Computed values

formula; symmetry; system; method; remark; atomic volume [Å³ per atom]; experiment
orthorhombic O5Se2Zn; Pbcn; -; GGA-PBEsol; -; 13.3; -
rhombohedral Bi2O6PbSn; R-3; -; GGA-PBE; -; 17.1; -
monoclinic KLaS4Si; P2_1/m; -; MACE-MPA-0 (machine-learned potential); -; 26.8; -
BaS2; I4/mmm; -; MACE-MPA-0+D3(BJ) (machine-learned potential); doubtful: it relaxed to a cell whose proportions differ from the given one's by over 8%; 28.3; BaS2 (C2/c): volume 29.04 Å³/atom (diffraction)
cubic BaCaNbO6Zr; F-43m; -; GGA-PBEsol; -; 13.6; -
tetragonal Ba2FeNbO6; P4/mmm; (001) plane strained biaxially by +1.5%; LDA+U; not the ground state; 13.3; -
trigonal GeP2Yb; P3m1; external pressure of 1 GPa; GGA-PBEsol; -; 22.8; -
monoclinic SSeTe5Zn7; Cm; -; WC; -; 25.6; -
rhombohedral Al2MnO6Ti; R3; -; GGA-PBEsol; -; 9.6; -
tetragonal CaInP2Rb; P-4m2; -; PET-MAD-S 1.6 (machine-learned potential); -; 34.4; -
tetragonal Al2NiRu; P4/mmm; (001) plane strained biaxially by +1%; GGA-PBE; -; 13.1; -
triclinic Ge5PbSi10; P1; -; GGA-PBEsol; -; 21.8; -
GaAl2N3; P3m1; -0.75% biaxial strain in the (10-10) plane; GGA-PBE; -; 10.9; -
Fe2ZrSi2; I4/mmm; -2.4% biaxial strain in the (001) plane; rev-vdW-DF2; -; 13.4; -
HgMnS2; P3m1; -; MACE-MPA-0 (machine-learned potential); not the ground state; 24.7; -
tetragonal HfSe8Sn3; I-42m; -; PET-OMAD-S (machine-learned potential); -; 24.8; -